Formula; Space group; System; Theory; Remark; Result; observed
tetragonal Cl₂Xe; I4/mmm; -; HSE06+D3; -; volume 51.0 A^3/atom; -
trigonal As₃Ga₅InSb₃; P3m1; (0001) in-plane biaxial strain of +1.6%; hybrid DFT (HSE06); -; volume 27.4 A^3/atom; -
monoclinic Ca₂Ga₄S₅Se₃; Pm; -; DFT (r2SCAN); -; electron effective mass 0.45 m_0; -
3R-MoS2; R3m; -; DFT (LDA); -; calculated bandgap 0.81 eV; -
tetragonal GeSb₂SiTi₂; P4̄m2; -; PET-OMat-S (machine-learned potential); -; formation energy -0.44 eV per atom; -
tetragonal KNbO₃; -; -1.5% strain applied along the [001] axis; DFT (LDA); doubtful; "strain energy 2.272 meV/atom; uniaxial stress (tension positive) -2.824 GPa"; -
triclinic BrClI₂Se₂; P1; -; rVV10; -; volume 36.1 A^3/atom; -
monoclinic As₃Hg₂P; Pc; -; PET-OMat-S (machine-learned potential); -; "isotropic aggregate VS 1.662 km s⁻¹; θD from the mean sound velocity 182.4 K"; -
dehydroxylated pyrophyllite (Al2Si4O11); P-1; +0.75% uniaxial strain along [010]; r2SCAN+D3(BJ); -; volume 12.8 A^3/atom; unstrained Al2Si4O11 (P-1): volume 13.02 Å³/atom (diffraction)
tetragonal Hf₂RuTa; P4/mmm; -; HISS; -; calculated bandgap 0.00 eV; -
RbScC2O6; R-3; -; MACE-MPA-0 (machine-learned potential); -; volume 14.3 A^3/atom; -
monoclinic C₂H₃AgClN; P2₁/m; under 4.5 GPa pressure; rVV10; -; calculated bandgap 2.83 eV; -
monoclinic AlGaIn₂S₄; C2; -; hybrid DFT (HSE06); doubtful: it includes the strain energy of another functional's geometry; mixing enthalpy with respect to C2 InAlS₂ and C2 InGaS₂ 0.241 meV/atom; -
CsAuHgTe2; Cmme; -; hybrid DFT (HSE06); -; "unit-cell parameter a 7.341 Å; unit-cell parameter b 14.74 Å; c-axis lattice parameter 7.198 Å; crystallographic density Dx 6.700 g/cc; mean NN distance 2.936 Å"; -
tetragonal Al₂BeTe₄; I4̄; -; hybrid DFT (HSE06); -; calculated bandgap 2.47 eV; -
orthorhombic Al₃As₅Ga₂; Imm2; -; DFT (r2SCAN); -; formation energy -0.56 eV per atom; -
tetragonal Al₂InLi₃Se₆; I4̄; -; MACE-MPA-0 (machine-learned potential); -; "stiffness matrix element C44 26.83 GPa; ω_max(Γ) of the simulation cell 370.0 cm⁻¹; ν (Hill average) 0.275; polycrystalline longitudinal sound velocity 3.895 km s⁻¹; isotropic aggregate VS 2.170 km s⁻¹; θD from the mean sound velocity 246.6 K"; -
LiCa2AgCl6; R3; -; AM05; -; volume 24.4 A^3/atom; -
Mg3Sc4Cu; P4/mmm; -; DFT-PBEsol; without LO-TO splitting; top zone-centre optical mode 263 cm⁻¹; -
monoclinic Ba₂O₆PbPt₂Sr; Cm; -; hybrid DFT (HSE06); -; calculated bandgap 1.86 eV; -
monoclinic AlInSe₂; C2/c; -; DFT-PBEsol; -; bulk elastic modulus 23 GPa; -
Zr2Zn; I4/mmm; -; DFT (r2SCAN); -; formation energy -0.20 eV per atom; -
orthorhombic CaCdMg₂O₄; Cmmm; (001) in-plane biaxial strain of +1.5%; r2SCAN+D3(BJ)-ATM; -; "wavenumber of the lowest-lying optical phonon at the Brillouin zone centre (negative if imaginary) 23.40 cm⁻¹; average electronic part of the relative permittivity 3.711; mean long-wavelength refractive index 1.927"; -
MnRu2Al; R-3m; -; DFT (r2SCAN); -; volume 13.1 A^3/atom; -